{"formula": "Ta4W5", "sg": "I4/mmm", "xc": "GGA-PBEsol", "remark": "without LO-TO splitting", "top optical phonon [cm⁻¹]": 201}
{"formula": "tetragonal SrTiO3", "sg": "I4/mcm", "case": "-1% biaxial strain in the (001) plane", "xc": "GGA-PBEsol", "remark": "without LO-TO splitting", "top optical phonon [cm⁻¹]": 829, "experiment": "unstrained SrTiO3 (cubic perovskite, Pm-3m): highest zone-centre phonon = 544 cm⁻¹ (single crystal, 300 K, infrared ellipsometry)"}
{"formula": "tetragonal Rb₂InAuH₆", "sg": "I4/mmm", "xc": "PET-MAD-S 1.6 (machine-learned potential)", "remark": "without LO-TO splitting", "top optical phonon [cm⁻¹]": 1200}
{"formula": "tetragonal ZnMnGe", "sg": "P4/nmm", "case": "cell parameters taken from MgMnGe", "xc": "GGA-PBEsol", "remark": "without LO-TO splitting", "top optical phonon [cm⁻¹]": 244}
{"formula": "trigonal Zn₂NiO₃", "sg": "P-3m1", "xc": "SevenNet-l3i5 (machine-learned potential)", "remark": "without LO-TO splitting", "top optical phonon [cm⁻¹]": 475}
{"formula": "tetragonal LaRuOsSi₂", "sg": "I-4m2", "xc": "PET-OMat-S (machine-learned potential)", "remark": "without LO-TO splitting", "top optical phonon [cm⁻¹]": 386}
{"formula": "hexagonal RbY₂TlSe₄", "sg": "P-6m2", "xc": "MACE-MPA-0 (machine-learned potential)", "remark": "without LO-TO splitting", "top optical phonon [cm⁻¹]": 233}
{"formula": "tetragonal La₂CoNiC", "sg": "P4/mmm", "xc": "MACE-MPA-0 (machine-learned potential)", "remark": "without LO-TO splitting", "top optical phonon [cm⁻¹]": 783}